Calculated properties

[r2SCAN+rVV10] InGe2SbTe5 (space group P3m1): bulk elastic modulus = 33 GPa
[r²SCAN] AgBa(0 0 1) (space group Pnma): WF = 2.30 eV
[r²SCAN] TiNiRh2 (space group P4/mmm), (111) surface: γ_surf = 2.35 J m⁻²
[r²SCAN] Zn4Pd4La3(1 2 1) (space group Immm): WF = 3.50 eV
[r²SCAN] GaMn3Cr2(0 0 1) (space group P4/mmm): WF = 4.44 eV
[r2SCAN+rVV10] Cd3Se2S (space group Cc), interstitial N (N_{i}): binding energy (BE) of one additional N atom = -3.35 eV, volume occupied by a single inserted N atom = 12.4 Å³, N-induced change in net cell magnetic moment (one atom added) = 1 μB
[r²SCAN] neodymium aluminum oxide perovskite (space group R-3c), neutral missing Al atom (V_{Al}), aluminum-rich environment: E_f = 13.32 eV
[r²SCAN] ordered Rb0.5K1.5TeO3 (space group P-3): density ρ = 3.63 g/cm3, energy above the convex hull of competing phases = 5 meV atom⁻¹, crystal binding energy relative to isolated atoms = 3.70 eV per atom
[r²SCAN] InAu5Sr (space group I-4m2): E_f = -0.49 eV per atom
[r²SCAN] Cd4B6O13 (space group I-43m): density ρ = 5.04 g/cm3, energy above the convex hull of competing phases = 24 meV atom⁻¹, crystal binding energy relative to isolated atoms = 5.56 eV per atom
[r2SCAN+rVV10] Cs2Li2HfSe4 (space group C222): calculated electronic band gap = 2.94 eV
[a learned potential (on structures that it relaxed and DFT didn't)] hedenbergite (FeCaSi2O6), ion: H, by: interstitial, directions: 1: hydrogen interstitial migration energy along the most favorable pathway (machine-learning potential) = 0.221 eV
[the study of doping limits (r2SCAN, against HSE06's band edges)] InMg2AgSe4 (space group Pmn2_1): p-type doping limit above the VBM = 0.76 eV, E_CBM − E_pin for n-type doping = 0.24 eV, larger of the n-type and p-type doping limits = 0.76 eV
[HSE06] LiBiSi2O6 (space group C2/c): calculated smallest direct gap = 5.10 eV
[r2SCAN+U] Mn3Lu2Sb3O14 (space group C2/m): density ρ = 7.00 g/cm3, energy above the convex hull of competing phases = 37 meV atom⁻¹
[r2SCANh] Mo7Zr4SeO32 (space group P1): E_f = -2.36 eV per atom
[r2SCAN+rVV10] BiP5(1 0 0) (space group P2_1/m): ionisation energy = 4.38 eV
[HSEsol] RhBi5Ag18Se18 (space group P1): volume = 23.7 Å³ per atom
[r²SCAN] LaYO4(0 1 0) (space group Cm): γ_surf = 1.13 J m⁻²
[r²SCAN] CrB-type scandium monosilicide(1 1 1): γ_surf = 1.29 J m⁻²
[r2SCAN+rVV10] AuCs4Cl (space group P2/m), neutral missing Cl atom (V_{Cl}): change in net spin moment caused by a single vacancy = 0.00 μB
[r2SCANh] Cd5TeSe4 (space group P3m1): calculated electronic band gap = 0.96 eV; vs experiment: CdSe0.8Te0.2 (alloy, P63mc): band gap 1.56 eV (film, optical absorption)
[r²SCAN] ZnCoHf (space group Cmcm): bulk elastic modulus = 162 GPa
[r²SCAN] InAuSr (space group Pnma), neutral missing Au atom (V_{Au}): change in net spin moment caused by a single vacancy = 0.00 μB